{"compound": "CdCl2", "space_group": "R-3m", "system": "atomically thin sheet, 2 layers", "method": "HSE06@PBE", "theoretical lowest direct band-gap energy E_dir [eV]": 5.024, "experiment": "bulk CdCl2 (R-3m): band gap 6.4 eV (single crystal, near-normal-incidence reflectance)"}
{"compound": "Lu2Si2O7", "space_group": "C2/m", "system": "(110) face, 10.6 Å film", "method": "GGA-PBE", "theoretical lowest direct band-gap energy E_dir [eV]": 4.119, "experiment": "bulk Lu2Si2O7 (C2/m): optical gap 7.15 eV (10 K, exciton peak in synchrotron VUV luminescence excitation)"}
{"compound": "LiZnN", "space_group": "F-43m", "system": "(110) face, 8.6 Å film", "method": "HSE06@PBE", "theoretical lowest direct band-gap energy E_dir [eV]": 1.653, "experiment": "bulk LiZnN (F-43m): band gap 1.91 eV (at an unstated temperature)"}
{"compound": "Li2SiO3", "space_group": "Cmc21", "system": "(110) surface, 13.7 Å film", "method": "PBE+D3(BJ)", "theoretical lowest direct band-gap energy E_dir [eV]": 4.652}
{"compound": "AlP", "space_group": "R-3m", "method": "GGA-PBE", "theoretical lowest direct band-gap energy E_dir [eV]": 0.763, "experiment": "AlP (zincblende, F-43m): smallest direct gap 3.58 eV (300 K)"}
{"compound": "4H-Ge", "space_group": "P63/mmc", "system": "(0001) face, 20.0 Å film, hydrogen-capped", "method": "HSEsol", "theoretical lowest direct band-gap energy E_dir [eV]": 0.758}
{"compound": "TaNbO5", "space_group": "Cm", "system": "(010) face, 7.7 Å film", "method": "GGA-PBEsol", "theoretical lowest direct band-gap energy E_dir [eV]": 2.701}
{"compound": "LiOH", "space_group": "P4/nmm", "system": "atomically thin sheet, 2 layers", "method": "HSE06@PBE", "theoretical lowest direct band-gap energy E_dir [eV]": 5.562}